ScNiSn (space group F-43m)
functional: mBEEF
density of states within about 0.2 eV of the Fermi level: 0.974 states/eV per atom
mean Fermi velocity: 3.140 10⁵ m/s

Zn3AlO4 (space group No. 121)
functional: GGA-PBEsol
resistivity at 300 K: 27.5 μΩ cm

LaRu2RhB2 (space group No. 65), in the YRu2RhB2 lattice
functional: GGA-PBEsol
resistivity at 300 K: 24.5 μΩ cm

indium orthoniobate (space group No. 216)
functional: HSE
lowest optical phonon at the zone centre (negative if imaginary): 35.34 cm⁻¹

ordered Ga0.5Al0.5N (space group No. 115), at p = 10 GPa
functional: r²SCAN
lowest optical phonon at the zone centre (negative if imaginary): 179.9 cm⁻¹
mean lattice thermal conductivity at 300 K: 142.8 W/(m K)
lattice thermal conductivity across the c axis at 300 K: 165.6 W/(m K)
lattice thermal conductivity along the c axis at 300 K: 97.34 W/(m K)
mean lattice thermal conductivity at 300 K with a single isotope of each element: 155.8 W/(m K)

ScAgSeTe (space group No. 166), at p = 1.5 GPa
functional: HSE
computed smallest direct gap: 2.123 eV

MgZr2Rh (space group P4mm), at 4.5 GPa
functional: HISS
lowest optical phonon at the zone centre (negative if imaginary): 137.4 cm⁻¹

BiAsSe3 (space group No. 160), at p = 1 GPa
functional: sX-LDA
computed smallest direct gap: 0.448 eV

Li2CuAs (space group No. 216)
functional: TASK
computed band gap: 1.71 eV

Pt4BP (space group No. 123)
functional: DFT-LDA
energy of formation: -0.25 eV per atom

hafnium(IV) oxide (space group No. 12)
functional: r²SCAN
shear modulus (Hill average): 57.41 GPa
Young's modulus (Hill average): 156.5 GPa
transverse speed of sound in a polycrystal: 2.656 km/s
elastic Debye temperature: 366.8 K
observed: HfO2 (P21/c): shear modulus 109.2 GPa (powder, sonic resonance at room temperature), Debye temperature 484 K (polycrystal, from elastic constants, from sonic-resonance elastic moduli); HfO2 (phase not stated): Young's modulus 220 GPa

Ga4P2AsSb (space group I-42m)
functional: GGA-PBEsol
transverse speed of sound in a polycrystal: 2.970 km/s
elastic Debye temperature: 346.8 K

SiSTe (space group R-3m)
functional: rev-vdW-DF2
density of states within about 0.2 eV of the Fermi level: 0.362 states/eV per atom

SrLaAgS3 (space group No. 12)
functional: r2SCAN+D3(BJ)
mean electronic relative permittivity: 5.941
long-wavelength refractive index (mean over directions): 2.438

HfZrPtSe3STe2 (space group Cm)
functional: PET-OMat-S+D3(BJ) (machine-learned potential)
bulk modulus: 37 GPa

HfCuGa (space group P-6m2)
functional: GGA-PBEsol
density of states within about 0.4 eV of the Fermi level: 0.426 states/eV per atom
shear modulus (Hill average): 85.05 GPa
Young's modulus (Hill average): 212.4 GPa
elastic constant C11: 259.5 GPa
elastic constant C12: 97.09 GPa
elastic constant C13: 92.67 GPa

SrAg2PbCl6 (space group No. 148), at p = 4.5 GPa
functional: HISS
computed smallest direct gap: 5.220 eV

La2GaTe (space group No. 63)
functional: BEEF-vdW
volume: 31.9 Å³ per atom

CGe7 (space group No. 25)
functional: GFN1-xTB (tight binding)
volume: 21.1 Å³ per atom

α-diplatinum silicide
functional: HISS
volume: 15.1 Å³ per atom
observed: volume 15.49 Å³/atom (diffraction)

BaPdSiGe2 (space group No. 107), (100) plane strained biaxially by +3%, remaining dimensions unchanged
functional: r²SCAN
lowest optical phonon at the zone centre (negative if imaginary): 90.34 cm⁻¹

calcium difluoride (space group No. 62)
functional: optB88-vdW
remark: without LO-TO splitting
top optical phonon: 416 cm⁻¹
observed: CaF2 (fluorite, Fm-3m): highest zone-centre phonon 323 cm⁻¹ (single crystal, 300 K, Raman spectroscopy)

FrAlS2 (space group No. 15), in the FrGaS2 lattice
functional: GGA-PBEsol
lowest optical phonon at the zone centre (negative if imaginary): 27.81 cm⁻¹
mean electronic relative permittivity: 3.735
long-wavelength refractive index (mean over directions): 1.933

Hf2TiSiO8 (space group No. 119)
functional: GGA-PBEsol
transverse speed of sound in a polycrystal: 3.414 km/s
elastic Debye temperature: 508.0 K